CaCo4O5 (Pnnm) by r2SCAN+U → cell volume per atom 13 Å^3/atom
Gd2ZnIn (Fm-3m) by PBE → cell volume per atom 26 Å^3/atom
Ba7Hf2O11 (I4/mmm) by r2SCAN → cell volume per atom 18 Å^3/atom
CsZr2Se4 (P2/m), spin-unpolarized by PBE → cell volume per atom 32 Å^3/atom
CsBiS2 (R-3m) by r2SCAN+rVV10 → cell volume per atom 30 Å^3/atom
Ta10Mo2Ni7 (Cmmm) by r2SCAN → cell volume per atom 15 Å^3/atom
ScVCl4 (P2/c) by r2SCAN+U+rVV10 → cell volume per atom 22 Å^3/atom
PaCoGeH2 (P-6m2) by r2SCAN+rVV10 → cell volume per atom 11 Å^3/atom
cesium calcium chloride (CsCaCl3) (R-3) by r2SCAN+rVV10 → cell volume per atom 34 Å^3/atom
NaLiLu2O4 (P2/c) by HSE06 → cell volume per atom 12 Å^3/atom
InVBr3 (Cmcm) by r2SCAN+rVV10 → cell volume per atom 28 Å^3/atom
beryllium carbonate (BeCO3) (R3c) by r2SCAN+rVV10 → cell volume per atom 10 Å^3/atom
BiCoO4 (Imma) by r2SCAN+U → cell volume per atom 13 Å^3/atom
TlCu2VS4 (I-4) by r2SCAN → cell volume per atom 27 Å^3/atom
Ba2MnFeO5 (Aem2) by r2SCAN → cell volume per atom 14 Å^3/atom
Ca2Be(N3)N2 (R-3m) by PBE → cell volume per atom 16 Å^3/atom
Ca3PdBr4 (P-3m1) by r2SCAN+rVV10 → cell volume per atom 30 Å^3/atom
Mg3FeAl9Si5 (P-62m) by r2SCAN → cell volume per atom 16 Å^3/atom [measured: volume = 16.80 Å³/atom (diffraction)]
Cu7PbSn (P4/nmm) by r2SCAN → cell volume per atom 16 Å^3/atom
sodium chloride (NaCl) (P42/mnm) by r2SCAN → cell volume per atom 31 Å^3/atom [measured: NaCl (Fm-3m): volume = 22.43 Å³/atom (298 K, diffraction)]
LiMgAuSn (F-43m) by r2SCAN → cell volume per atom 19 Å^3/atom [measured: volume = 16.89 Å³/atom (diffraction)]
YOs4B4 (P42/nmc) by PBE → cell volume per atom 12 Å^3/atom
K2RuBr6 (I4/mmm) by r2SCAN+rVV10 → cell volume per atom 30 Å^3/atom
Fe(OH)Cl (Cmc21) by r2SCAN+U+rVV10 → cell volume per atom 13 Å^3/atom